First-principles data

formula, symmetry, case, experimental value, functional, result
CaC2-type C2Lu, -, -, -, r²SCAN, "density of states within about 0.2 eV of the Fermi level 0.217 states/eV per atom; mean Fermi velocity 10.63 10⁵ m/s; Drude plasma energy (mean over directions) 7.575 eV; Drude plasma energy (in the basal plane) 7.048 eV; Drude plasma energy (along c) 8.532 eV; resistivity times mean free path, ρλ (mean over directions) 9.792 10⁻¹⁶ Ω m²"
N4NbV3, Pm-3m, -, -, PBE, density of states within about 0.2 eV of the Fermi level 0.864 states/eV per atom
rutile-type IrO2, -, pressure: 4.5 GPa, -, RPBE, density of states within about 0.2 eV of the Fermi level 0.500 states/eV per atom
Pd2CuAu, P3m1, -, -, r²SCAN, "density of states within about 0.2 eV of the Fermi level 0.676 states/eV per atom; mean Fermi velocity 4.584 10⁵ m/s; Drude plasma energy (mean over directions) 5.750 eV; Drude plasma energy (in the basal plane) 6.051 eV; Drude plasma energy (along c) 5.094 eV; resistivity times mean free path, ρλ (mean over directions) 9.069 10⁻¹⁶ Ω m²"
rock-salt NZr, Fm-3m, pressure: 4 GPa, "NZr (Fm-3m): plasma energy = 8.08 eV (film, Drude-Lorentz fit to a published dielectric function)", r²SCAN, "density of states within about 0.2 eV of the Fermi level 0.318 states/eV per atom; mean Fermi velocity 10.61 10⁵ m/s; Drude plasma energy (mean over directions) 9.013 eV; resistivity times mean free path, ρλ (mean over directions) 6.609 10⁻¹⁶ Ω m²"
CNb2Zr, P6_3/mmc, constrained to the TiNb2C lattice, -, PBE, density of states within about 0.2 eV of the Fermi level 0.871 states/eV per atom
AgAl3, I4/mmm, -, -, PBE, density of states within about 0.2 eV of the Fermi level 0.332 states/eV per atom; mean Fermi velocity 13.35 10⁵ m/s
Al3Hf, I4/mmm, constrained to the TiAl3 lattice, -, LDA, density of states within about 0.2 eV of the Fermi level 0.301 states/eV per atom; mean Fermi velocity 6.475 10⁵ m/s